Compound; Space group; System; Theory; Remark; Result; observed
ordered LaCuGe₀.₅Sn₀.₅; P6̄m2; neutral vacant lanthanum site, 24 atoms/cell; GGA-PBEsol; doubtful; density of electronic states g(E) within roughly 0.4 eV on either side of the Fermi level 0.562 states/eV per atom; -
ordered HfS₁.₆Se₀.₄; P3m1; tellurium-for-selenium substitution (site 1 of 2), 1 out of 6; r2SCAN+rVV10; -; "calculated largest energy gap near the Fermi level 0.441 eV; calculated E_LUMO − E_HOMO 0.441 eV"; undoped HfS1.6Se0.4 (alloy, P-3m1): band gap = 1.73 eV (300 K, optical absorption edge)
Mg4Bi3; I-43d; Ag substituting for Mg, 6.25% Ag; GGA-PBEsol; -; density of electronic states g(E) within roughly 0.4 eV on either side of the Fermi level 0.468 states/eV per atom; -
ordered Hf₀.₇₅Ti₀.₂₅S₀.₅Se₁.₅; C2; -; rev-vdW-DF2; -; average volume per atom 23.4 Å3/atom; -